At the r2SCAN+rVV10, for its lowest face level, Sc$_{3}$AsTe$_{2}$ in R$\bar{3}$m shows a γ$_{s}$ of 0.91 J/m2 and a workfunction ϕ of 3.76 eV.
When NbSe2 (P63/mmc) is measured, the work function is 5.9 eV. At the r2SCAN+rVV10, for its lowest face level, 4H-NbSe$_{2}$ shows a γ$_{s}$ of 0.19 J/m2 and a workfunction ϕ of 5.63 eV.
According to r2SCAN, for its lowest face, AgSn$_{2}$Te$_{3}$ in P$\bar{3}$m1 has a γ$_{s}$ of 0.24 J/m2 and a workfunction ϕ of 4.73 eV.